In the lab, Ag3AsS4 (Pmn21) shows a = 7.801, b = 6.973, c = 6.567 Å (diffraction, on the paper's own axes).
Task: estimate the HSE result for silver tetrathioarsenate (space group No. 31) (pressure: 2 GPa).
Answer: cell parameter a 7.762 Å, unit cell dimension b 6.926 Å, c-axis length 6.581 Å, density ρ 4.944 g/cm3, mean nearest-neighbor separation 2.298 Å and distance from arsenic to the closest atom in its first coordination shell 2.163 Å

Task: estimate the GGA-PBEsol result for LiKTeBr4Cl2 (space group No. 5).
Answer: electron effective mass 1.04 m₀

Q: What does r2SCAN0 give for Hg4MgS3Te2 (space group No. 160)?
A: The computed bandgap is 0.49 eV.

Task: estimate the GGA-PBEsol result for Hg2Pb3MgTe6 (space group No. 5).
Answer: E_form -0.19 eV/atom

In experiments on CrCl2 (Pnnm), the ordered moment is 3.68 μB (for Cr, 4.2 K).
Q: What does HSE06+D3 give for chromium dichloride (space group No. 36) (remark: not the ground state; doubtful: two programs disagree under rVV10)?
A: The largest atomic spin magnetic moment is 3.735 μB.

Task: estimate the r2SCAN+rVV10 result for Ge2As2Te5 (space group No. 164) (uniaxial strain ε = +1% along [0001]).
Answer: atomic volume 27.7 Å3/atom

Q: What does r²SCAN give for ordered AlP0.5Sb0.5 (space group No. 40)?
A: The computed bandgap is 1.08 eV.

Q: What does rVV10 give for C8H12N4 (space group No. 2) (remark: without LO-TO splitting)?
A: The ω_max(Γ) is 3067 cm^-1.